DFT results

crystal; symmetry; system; theory; remark; result; observed
Mg2Cr2O7 (magnesium chromium oxide); C2/m; (110) facet, d_slab = 14.8 Å; r2SCAN; -; largest atomic spin magnetic moment 1.472 μB; -
Hf2ZrVSe8 (hafnium zirconium vanadium selenide); P2/m; -; HSE06+D3(BJ); -; largest atomic spin magnetic moment 1.741 μB; -
Rb3NiO2 (rubidium nickel oxide); P42/mnm; (100) facet, d_slab = 6.2 Å; HSE06; -; largest atomic spin magnetic moment 0.927 μB; -
Rb2KTeH; P4/mmm; As incorporated on the Te sublattice, on 1 of 8 sublattice sites; optB86b-vdW; doubtful: differences from other cells or methods may come from unequal k-meshes, smearings or other settings; largest atomic spin magnetic moment 0.321 μB; -
BaSn2F5I; Pmma; S incorporated on the F sublattice (site 3 of 3), on 1 of 20 sublattice sites; r2SCAN; -; largest atomic spin magnetic moment 0.174 μB; -
Eu2RuH6 (europium ruthenium hydride); Fm-3m; -; PBEsol+SOC; -; "largest atomic spin magnetic moment 6.549 μB; max. abs. orbital moment on a single atom 0.300 μB"; -
K2H2FeOF5; C2/c; -; TM; -; largest atomic spin magnetic moment 4.173 μB; -
K4Na2AsBi; P-6m2; Se substituting for As, 1 in 4; HSEsol; -; largest atomic spin magnetic moment 0.011 μB; -
CrMn2InN (chromium manganese indium nitride); Cmmm; -; HSE06; -; largest atomic spin magnetic moment 3.284 μB; -
LiRaFeF6 (lithium radium iron fluoride); P312; -; r2SCAN; -; largest atomic spin magnetic moment 4.169 μB; -
Ca3CoMnO6 (calcium cobalt manganese oxide); R-3c; -; mBEEF; -; largest atomic spin magnetic moment 2.701 μB; -
SrLaFeSnO6; Pc; -; PBEsol+U; not the ground state; largest atomic spin magnetic moment 4.162 μB; -
CrPO5; P4/n; two-dimensional crystal, 1-layer; optPBE-vdW; -; largest atomic spin magnetic moment 1.005 μB; -
CrAsTe; Pca21; -; SCAN+rVV10; -; largest atomic spin magnetic moment 3.201 μB; -
TlCrO2Cl2; Pmm2; -; r2SCAN+rVV10; -; largest atomic spin magnetic moment 2.622 μB; -
KUO3; Pm-3m; -; mTASK; -; largest atomic spin magnetic moment 1.153 μB; ordered moment = 0.2 μB (for U, low-temperature neutron powder diffraction)
ScInMnSe3 (scandium indium manganese selenide); Cmcm; (110) facet, d_slab = 3.7 Å; HSE06; not the ground state; largest atomic spin magnetic moment 4.274 μB; -
HNiOCl(010) surface; R3m; d_slab = 9.7 Å; PBEsol+U; -; largest atomic spin magnetic moment 1.725 μB; -
γ-tungsten trioxide; -; Sc incorporated on the W sublattice (site 1 of 2), on 1 of 8 sublattice sites; vdW-DF2; -; largest atomic spin magnetic moment 0.466 μB; -
In2TiF6 (indium titanium fluoride); C2/m; S incorporated on the F sublattice (site 1 of 2), on 1 of 18 sublattice sites; r2SCAN; -; largest atomic spin magnetic moment 0.211 μB; -
CsCdCl2Br; P4/mmm; neutral Cs vacancy, 40-atom host supercell; HLE17; -; largest atomic spin magnetic moment 0.061 μB; -
monoclinic FeAsO4; P21/c; -; r2SCAN; not the ground state; largest atomic spin magnetic moment 3.973 μB; ordered moment = 4.01 μB (for Fe, 4.2 K, time-of-flight neutron powder diffraction)
CoCrO4; Cmcm; -; r2SCAN; -; largest atomic spin magnetic moment 2.544 μB; -
MgFeF4 (magnesium iron fluoride); C2/c; (001) facet, d_slab = 3.6 Å; r2SCAN; -; largest atomic spin magnetic moment 3.523 μB; -